Simulation summary

- ZnAl2O4 spinel (Fd-3m), +2.4% biaxial strain in the (111) plane: DFT-PBEsol V/N 9.9 Å³ per atom [experiment: unstrained ZnAl2O4 (Fd-3m): volume = 9.46 Å³/atom (diffraction)]
- Cr4Al11 (P-1), +2.4% [100] uniaxial strain: MACE-MPA-0 (machine-learned potential) V/N 14.9 Å³ per atom
- Co4Ni5Pt (Amm2), under +1.8% shear between [100] and [001]: DFT-PBEsol ⟨d_NN⟩ 2.441 Å, shortest Pt nearest-neighbour distance 2.480 Å, maximum first-shell bond length around platinum 2.603 Å
- FeSbO4 (ferric antimonate) (I41md), (001) biaxial strain, ε = -1.2%: PBEsol+DMFT largest screened d-shell local moment in the paramagnetic phase 4.703 μ_B, largest unscreened (instantaneous) d-shell local moment 4.731 μ_B
- Nb2Co3Si (P63/mmc): hybrid DFT (HSE06) ΔE_f -0.13 eV per atom
- Sn2H2Cl4 (P21/c): HSE06+D3(BJ) V/N 24.9 Å³ per atom
- CsK2AsO4 (I-42m), -0.5% [110] uniaxial strain: DFT (r2SCAN) strain energy per atom 0.022 meV atom⁻¹, uniaxial stress (tension positive) -0.073 GPa
- TaGe2 (tantalum digermanide) (Pnma), +0.5% [100] uniaxial strain: hybrid DFT (HSE06) average DOS within approximately ±0.4 eV of the Fermi level 0.363 states/eV per atom